Simulation summary

We ran DFT (PBEsol) on the (100) surface of GeSiO4 (P-421m) (4.3 Å film) and found that its calculated band gap is 3.19 eV.

When a tetragonal InGa<sub>2</sub>Sb<sub>3</sub>(100) slab (I-4m2, #119) (film 6.6 angstroms in thickness) is calculated with r2SCAN meta-GGA, the calculated band gap is 0.22 eV.

We ran DFT (PBEsol) on the (001) surface of rock-salt AlAs (Fm-3m) (15.8 Å film) and found that its calculated band gap is 0.00 eV. In experiments on bulk AlAs (F-43m), the band gap is 2.16 eV.

When monoclinic ordered In<sub>0.625</sub>Al<sub>0.25</sub>Ga<sub>0.125</sub>P<sub>0.375</sub>Sb<sub>0.625</sub> (Pm, #6) is calculated with r2SCAN meta-GGA, the calculated band gap is 0.00 eV.

When CsLiBrCl (P4/nmm) is calculated with GW (G₀W₀@PBEsol), the calculated band gap is 6.38 eV.

We ran PBE+D3(BJ) on a freestanding sheet of monoclinic ordered Sb<sub>2</sub>Se<sub>1.5</sub>Te<sub>1.5</sub> (Pm, #6) (1L) and found that its calculated band gap is 0.49 eV. When bulk Sb2Se1.5Te1.5 (alloy) is measured, the optical gap is 0.09 eV (optical properties).

When tetragonal ordered Ta<sub>0.5</sub>Nb<sub>0.5</sub>C (P4/mmm, #123) is calculated with vdW-DF-cx, the calculated band gap is 0.00 eV.

We ran PBE+D3(BJ) on rhombohedral Bi<sub>2</sub>Te<sub>2</sub>Se (R-3m, #166) (remark: doubtful: the gap is so narrow that the bands may be crossed or inverted) and found that its calculated band gap is 0.05 eV. In experiments on Bi2Te2Se (R-3m), the band gap is 0.3 eV.

We ran revPBE on trigonal TaSiC<sub>2</sub> (P3m1, #156) and found that its calculated band gap is 0.00 eV.

When SbBr3 (C2/m) is calculated with PBE0, the calculated band gap is 3.50 eV.

We ran PBEsol+D3 on Ga3AlIn2N6 (P31m) and found that its calculated band gap is 1.30 eV.

When orthorhombic Cs<sub>2</sub>SnBr<sub>2</sub>I<sub>4</sub> (Imm2, #44) is calculated with r2SCAN meta-GGA, the calculated band gap is 0.77 eV. When Cs2SnBr2I4 (alloy, Fm-3m) is measured, the band gap is 1.4 eV (film, from diffuse reflectance spectra).

When ZnO (F-43m) is calculated with PBE0@PBE, the calculated band gap is 3.07 eV. Experiment gives it a band gap of 3.27 eV (zinc blende).

We ran HSE06@PBE on the (11-20) face of Mg3SSeTe (P3m1) (slab thickness = 8.5 Å) and found that its calculated band gap is 3.12 eV.

When rhombohedral Bi<sub>2</sub>Se<sub>3</sub> is calculated with HSE06@PBE, the calculated band gap is 0.52 eV. In the lab, Bi2Se3 (R-3m) shows a band gap of 0.27 eV (tetradymite, 298 K).

We ran HSE06 hybrid DFT on monoclinic ordered In<sub>0.5</sub>Al<sub>0.5</sub>Se<sub>0.5</sub>Te<sub>0.5</sub> (Pm, #6) and found that its calculated band gap is 1.33 eV.